DFT results

Calculations on L12 Pd3Cr with r2SCAN+rVV10 yield a magnetic moment of 0.00 μB/atom.
Calculations on Li2MnCl4 in I-4 (spins up-up-down) with HSE06 yield a magnetic moment of 0.24 μB/atom.
With HSE06, we obtain for AlPt2Mn in #65 (remark: not the ground state) a magnetic moment of 1.15 μB/atom.
Calculations on Ni2PdCo3Fe2 in #65 with PBEsol yield a magnetic moment of 1.48 μB/atom.
Calculations on Sn2VSe6 in #12 (+2% [010] uniaxial strain) with rev-vdW-DF2 yield a magnetic moment of 0.08 μB/atom.
Calculations on Heusler Fe2MnSi ((001) plane strained biaxially by -1%) with HSE06 yield a magnetic moment of 1.83 μB/atom. Experimentally, unstrained Fe2MnSi (L21, Fm-3m) has a saturation moment per atom of 0.44 μB (spontaneous magnetisation at 4.2 or 5 K).
Calculations on Ti3GeO in #221 (in the Ti3PbO lattice) with r²SCAN yield a magnetic moment of 0.79 μB/atom.
Calculations on SnCo2Sc in #225 with LDA yield a magnetic moment of 0.25 μB/atom. Experiment gives SnCo2Sc (Fm-3m) a saturation moment per atom of 0.255 μB (at 4.2 or 5 K).
Calculations on Co5Zr4Mg in #123 with MS1 (remark: doubtful) yield a magnetic moment of 0.45 μB/atom.
Calculations on Cu2NiCo3 in #99 with revTPSS yield a magnetic moment of 0.95 μB/atom.
Calculations on AlCu4Ni2 in #160 with OFR2 yield a magnetic moment of 0.05 μB/atom.
With LDA, we obtain for VMn2Si in P4/mmm (+3% biaxial strain in the (001) plane, other dimensions held) a magnetic moment of 0.20 μB/atom.
With PBEsol, we obtain for Ir5Fe2 in #71 (remark: not the ground state) a magnetic moment of 0.55 μB/atom.
With LAK, we obtain for infinite-layer NiLaO2 (pressure: 10 GPa) a magnetic moment of 0.24 μB/atom.
Calculations on ZrMn6AlIn3Sn2 in P-6m2 (spins alternating (10-11) planes) with r²SCAN yield a magnetic moment of 0.00 μB/atom.
With HSE06, we obtain for PtPdFe4B4 in #83 (ferromagnetic (001) planes stacked antiferromagnetically) a magnetic moment of 0.00 μB/atom.
With HSE06, we obtain for Mn2CaCs2Te4 in #12 ((010) plane strained biaxially by +2.4%) a magnetic moment of 0.00 μB/atom.
Calculations on TiMn2Fe5 in I4/mmm with r²SCAN (remark: doubtful: it relaxed to a cell whose proportions differ from the given one's by over 8%) yield a magnetic moment of 2.37 μB/atom.
Calculations on NiMnCoFe3 in #99 with optB86b-vdW yield a magnetic moment of 1.79 μB/atom.
With PBEsol, we obtain for Co4Mn2SiGe in #123 ((001) plane strained biaxially by -2%) a magnetic moment of 1.25 μB/atom.
With r2SCAN+D3(BJ), we obtain for TaHfVSe6 in #146 a magnetic moment of 0.23 μB/atom.
Calculations on Ca2Ti2As2OCl2 in I4/mmm (+1.5% biaxial strain in the (001) plane, other dimensions held) with r²SCAN yield a magnetic moment of 0.18 μB/atom.
Calculations on CrBiS2 in R-3m with r2SCAN+rVV10 yield a magnetic moment of 0.00 μB/atom.
Calculations on IrMn in P4/mmm (+0.5% biaxial strain in the (001) plane) with PBEsol yield a magnetic moment of 0.00 μB/atom.
With WC, we obtain for InCoMn2 in #216 ((001) plane strained biaxially by +3.6%) (remark: doubtful) a magnetic moment of 0.40 μB/atom. Experiment gives unstrained InCoMn2 (F-43m) a saturation moment per atom of 0.475 μB (polycrystal, 5 K, SQUID).
Calculations on AlPtV in #194 with AM05+SOC yield a magnetic moment of 0.12 μB/atom.
With LDA, we obtain for MnFe3Al2 in Cmmm (at 8 GPa) a magnetic moment of 0.23 μB/atom.
With OFR2, we obtain for CrVCa2F10 in #2 (pressure: 6 GPa) a magnetic moment of 0.36 μB/atom.
With r²SCAN, we obtain for Ni2PtFeMn2 in #99 a magnetic moment of 2.14 μB/atom.
Calculations on Zn2CoMn in #139 (pressure: 3 GPa) with HISS yield a magnetic moment of 1.47 μB/atom.
Calculations on K3NiO2 in P42/mnm (-1% biaxial strain in the (110) plane) with HSE06 yield a magnetic moment of 0.17 μB/atom.
Calculations on ordered Hf0.5Zr0.5Fe2 in #164 with rev-vdW-DF2 yield a magnetic moment of 1.03 μB/atom.